When an atomically thin sheet of ZrSe$_2$ (zirconium(IV) selenide) [P6$_3$mc, #186] (number of layers: 4) is calculated with LDA (VWN), the calculated smallest direct gap is 0.854 eV. In the lab, bulk ZrSe2 (P-3m1) shows a smallest direct gap of 1.61 eV.

When AsNi$_3$S [Pmc2$_1$, #26] is calculated with PET-OMat-S (machine-learned potential), the lowest optical-branch frequency at the BZ center (negative for an imaginary mode) is 41.70 cm⁻¹.

When a (110) slab of FeTi$_4$Zn [P4/mmm, #123] (8.3-Å-thick slab) is calculated with DFT-PBEsol, the surface formation energy is 2.16 J/m².

We ran PBEsol+DMFT on a neutral Pt monovacancy (next to 12 Pt) in MoPt$_3$ [P4/mmm, #123] (supercell size: 36 atoms) and found that its largest long-lived d-shell local moment in the paramagnetic state is 0.168 μ_B and its highest instantaneous on-site magnetic moment of the d electrons is 1.778 μ_B.

We ran r2SCAN+rVV10 on rhombohedral Fe$_{17}$N$_3$Y$_2$ and found that its DOS near E$_F$ (about ±0.4 eV) is 0.466 states/eV per atom, its spin polarization P close to the Fermi level is -18.18 % and its largest single-site spin moment (m$_{max}$) is 3.024 μ_B.

We ran DFT-HSE06 on a (0001) slab of Tb$_2$O$_3$ (diterbium trioxide) [P$\bar{3}$m1, #164] (5.8-Å-thick slab) and found that its largest single-site spin moment (m$_{max}$) is 5.888 μ_B.

We ran DFT-PBEsol on Ag$_5$Cu$_3$Ti [Imm2, #44] and found that its DOS near E$_F$ (about ±0.4 eV) is 0.703 states/eV per atom, its spin polarization P close to the Fermi level is 12.63 %, its largest single-site spin moment (m$_{max}$) is 0.509 μ_B and its mixing enthalpy with respect to I4/mmm TiCu$_8$ and I4/mmm TiAg$_8$ is 80.03 meV per atom.

When a substitutional Cd impurity at the Al site (site 2 of 2) in AlGaInSb$_3$ [Pm, #6] (1 in every 4 substituted) is calculated with PET-MAD-S 1.6 (machine-learned potential), the ΔE$_{sub}$ is 0.43 eV.

When a (11$\bar{2}$0) slab of Co$_3$Ni$_2$ [R$\bar{3}$m, #166] (3.7-Å-thick slab) is calculated with DFT-PBEsol, the DOS near E$_F$ (about ±0.2 eV) is 1.440 states/eV per atom, the spin polarization P close to the Fermi level is -77.09 % and the largest single-site spin moment (m$_{max}$) is 1.919 μ_B.

When a substitutional Ga impurity at the B site in AlB2-type vanadium diboride [P6/mmm, #191] (1 in every 16 substituted) is calculated with DFT (LDA), the DOS near E$_F$ (about ±0.4 eV) is 0.421 states/eV per atom.

When a (0001) slab of IrNi$_2$Sc$_4$ [R$\bar{3}$m, #166] (7.2-Å-thick slab) is calculated with DFT-PBEsol, the surface formation energy is 1.09 J/m².

We ran DFT-HSE06 on the (11-20) surface of Al4AsSb3 [P3m1] (10.6 Å film) and found that its ionization potential (IP) is 5.39 eV.

When a substitutional Se impurity at the O site (6-fold site) in GdKNaO$_5$Ta [P4/nmm, #129] (1 in every 20 substituted) is calculated with DFT-HSE06, the calculated largest gap near E$_F$ is 4.750 eV, the calculated energy gap between occupied and unoccupied states is 4.750 eV, the total spin magnetic moment of the cell is 28 μ_B and the largest single-site spin moment (m$_{max}$) is 6.952 μ_B.

When a substitutional Re impurity at the Pt site (4-fold site) in Pt$_2$Si (diplatinum silicide) [P31m, #157] (1 in every 18 substituted) is calculated with MS-PBEl, the DOS near E$_F$ (about ±0.4 eV) is 0.323 states/eV per atom.

When a substitutional Sn impurity (6-fold site) in alpha-elemental boron [R$\bar{3}$m, #166] (1 in every 48 substituted) is calculated with r2SCAN+rVV10, the ΔE$_{sub}$ is 7.76 eV.

When the (110) surface of Ti5Mo3 [P4/mmm] (4.5 Å film) is calculated with DFT-r2SCAN, the WF is 4.51 eV.

We ran DFT-r2SCAN on a neutral Al-on-Cu antisite in AlCu$_2$Te$_4$Zn [I$\bar{4}$2m, #121] (32-atom supercell, referenced to the pure elements) and found that its defect formation enthalpy ΔH$_f$ is -1.34 eV.

We ran SevenNet-l3i5 (machine-learned potential) on CrS$_6$Ta$_2$ [P$\bar{3}$1m, #162] (remark: doubtful: it includes the strain energy of another functional's geometry) and found that its mixing enthalpy with respect to P$\bar{3}$m1 TaS$_2$ and P$\bar{3}$m1 CrS$_2$ is -43.27 meV per atom.

We ran PET-OMat-S (machine-learned potential) on Al$_5$Co$_2$Ir$_2$Ni [P2/m, #10] (remark: without LO-TO splitting) and found that its maximum zone-center phonon frequency (no LO-TO splitting) is 403 cm⁻¹.

We ran DFT-HSE06 on a substitutional Pd impurity at the Zr site in cubic perovskite barium zirconium oxide (1 in every 8 substituted) and found that its ΔE$_{sub}$ is 10.13 eV.

We ran DFT (LDA) on a neutral Li vacancy in a sheet of LiSnBr3 (20-atom cell) (remark: doubtful) and found that its WF is 6.10 eV.

We ran DFT-r2SCAN on a neutral Pt-on-In antisite (3-fold site) in BaIn$_5$Pt [P4/mmm, #123] (supercell size: 28 atoms) and found that its DOS near E$_F$ (about ±0.4 eV) is 0.391 states/eV per atom.

When AlNi$_4$ [Imma, #74] is calculated with MACE-MPA-0 (machine-learned potential) (remark: without LO-TO splitting), the maximum zone-center phonon frequency (no LO-TO splitting) is 332 cm⁻¹.

We ran r2SCAN+D3(BJ) on Hf$_4$S$_9$SeZr [P3m1, #156] and found that its cell parameter a is 3.650 angstrom and its cell length c is 29.52 angstrom.